AlIn2P3 [P3m1] / PBE+D4 / computed minimum direct band gap: 1.240 eV
AsSe3Tl3 [R3m], +2.25% shear strain between [1-100] and [11-20] / GLLB-SC / computed minimum direct band gap: 1.178 eV [measured: unstrained AsSe3Tl3 (R3m): band gap 1.3 eV]
cubic Ba2BiO6Ta / GW (G₀W₀@PBE) / computed minimum direct band gap: 3.594 eV [measured: Ba2BiO6Ta (R-3): band gap 3.2 eV (film, 40 nm, optical absorption)]
In2ScAlN4 [P3m1], on the lattice of In2GaAlN4 / DFT (r2SCAN) / computed minimum direct band gap: 1.373 eV
Sb2SeTe2 [R3m] / HSE06@PBE / computed minimum direct band gap: 0.254 eV [measured: Sb2SeTe2 (R-3m): band gap 0.34 eV (296 K, optical transmission)]
ordered Ba0.5Sr0.5HfO3 [R3m], on the lattice of BaSrTi2O6 / DFT (r2SCAN) / computed minimum direct band gap: 4.384 eV
ZrSiC2 [P3m1], +1% uniaxial strain along [1-100] / DFT-LDA / computed minimum direct band gap: 0.744 eV
4H-SiC [P63mc], +1% biaxial strain in the (11-20) plane / GW (G₀W₀@PBEsol) / computed minimum direct band gap: 4.177 eV [measured: unstrained SiC (cubic, F-43m): smallest direct gap 6.0 eV (300 K)]
Sc4InN5 [I4/m], -1% biaxial strain in the (001) plane / hybrid DFT (HSE06) / computed minimum direct band gap: 2.478 eV
ordered InGa0.5Al0.5O3 [R3], +2% uniaxial strain along [0001], other dimensions held / revPBE / computed minimum direct band gap: 2.236 eV
ordered Si0.125Ge0.875 [Pmm2] / hybrid DFT (HSE06) (remark: doubtful: the step to a band edge, which was taken from another method's bands, may not hold here) / computed minimum direct band gap: 1.181 eV
Ga2InN3 [P3m1], +2.4% uniaxial strain along [1-100], other dimensions held / HSE06@PBE / computed minimum direct band gap: 1.388 eV